First-principles data

Al2MnO4 spinel [Fd-3m]; r2SCAN (remark: not the ground state); computed band gap 2.52 eV
SiO2 [C2]; BKS (force field); volume 17.6 Å³ per atom [experiment: SiO2 (P3121): volume = 12.56 Å³/atom (diffraction)]
Al2MgH8, 2D form, both in-plane lattice constants changed by +0.5%; PBEsol; ionization potential 7.72 eV
TiCrN2 [Fd-3m]; PBEsol; volume 8.9 Å³ per atom
ZrRu2N3 [P-3m1]; PET-OMat-S (machine-learned potential) (remark: without LO-TO splitting); top optical phonon 595 cm⁻¹
Sn3GeTe4 [R3m], -1.2% biaxial strain in the (10-10) plane; PBE0 (remark: doubtful: the step to a band edge, which was taken from another method's bands, may not hold here); computed band gap 0.79 eV
FeB-type CuY; PBE; energy of formation -0.24 eV per atom [experiment: CuY (Pm-3m): formation enthalpy = -39 kJ/mol]
Cd2SeTe [P-4m2]; r2SCAN; energy of formation -0.65 eV per atom
Cs2Se [P2_1/c]; HSE06@PBE; computed smallest direct gap 2.668 eV
4H-SiC; MACE-MPA-0 (machine-learned potential); volume 10.6 Å³ per atom [experiment: SiC (R3m): volume = 10.36 Å³/atom (diffraction)]
LuLaS3 [C2/m]; r2SCAN; hole mass (harmonic mean over directions) 0.488 m_e
In2Sc3N5 [I4/mmm], -3% biaxial (001) strain at constant perpendicular cell length; PBEsol; energy relative to the unstrained cell 35.82 meV/atom; mean in-plane stress, positive in tension -17.40 GPa